Simulation summary

## lanthanum tritelluride (Cmcm, no. 63)
revTPSS results
ΔE<sub>f</sub>: -1.15 eV per atom

## 1T-platinum disulfide, at the r2SCAN+rVV10 geometry
G0W0@r2SCAN results
calculated minimum direct energy gap: 1.47 eV

## NH4Cl (P-43m)
rev-vdW-DF2 results
unit-cell parameter a: 3.820 Å

## Fe2 Mn1 Si1 (Fm-3m, no. 225)
PBEsol results
remark: in its own antiferromagnetic order
magnetic moment: 0.00 μB per atom
experiment: saturation moment per atom = 0.4625 μB (2 K, spontaneous magnetization)

## kesterite copper zinc germanium sulfide (I-4, no. 82)
r2SCAN+rVV10 results
calculated E<sub>g</sub>: 1.04 eV
experiment: band gap = 2.25 eV (single crystal, spectroscopic ellipsometry at room temperature)

## RbPSe6 (Pca21)
revPBE results
remark: it relaxed far from the starting structure
ΔE<sub>f</sub>: -0.33 eV per atom

## iron(II) bromide (P-3m1, no. 164)
B3LYP results
remark: it relaxed far from the starting structure; in its own antiferromagnetic order
magnetic moment: 0.00 μB per atom
experiment: saturation moment per atom = 1.416 μB (in a saturating field, 4.2 K, magnetization above the metamagnetic transition at 3.15 T)

## stannite copper zinc germanium selenide (I-42m, no. 121)
r2SCANh results
calculated minimum direct energy gap: 0.75 eV
experiment: Cu2ZnGeSe4 (I-4): band gap = 1.38 eV (powder, diffuse reflectance)

## tetragonal thallium indium ditelluride
optB86b-vdW results
unit-cell parameter a: 8.505 Å
lattice parameter c: 7.230 Å
experiment: a = 8.478, c = 7.186 Å (diffraction)

## double perovskite Cs2TlAgBr6
AM05 results
calculated E<sub>g</sub>: 0.00 eV
experiment: band gap = 0.95 eV (double perovskite, direct, parity-forbidden transition)

## Th3P4-type La<sub>3</sub>Se<sub>4</sub>
LAK results
unit-cell parameter a: 9.258 Å
experiment: a = 9.06 Å (diffraction)

## hcp hafnium
RPBE results
mean atomic volume: 23.1 A^3/atom
experiment: volume = 22.38 Å³/atom (diffraction)

## brucite (magnesium hydroxide)
PBE0 results
clamped-ion dielectric permittivity ε(∞): 2.41
experiment: electronic permittivity = 2.5 (brucite, single crystal, along c, square of measured refractive index)

## Ag2 K1 S3 Sb1 (P-1, no. 2), structure relaxed at the r²SCAN level
B3LYP results
calculated E<sub>g</sub>: 3.01 eV

## iron aluminate spinel
PBE results
ΔE<sub>f</sub>: -2.37 eV per atom
experiment: formation enthalpy = -1966 kJ/mol

## aluminium iodide (P2<sub>1</sub>/c, no. 14)
r2SCAN0 results
calculated minimum direct energy gap: 5.25 eV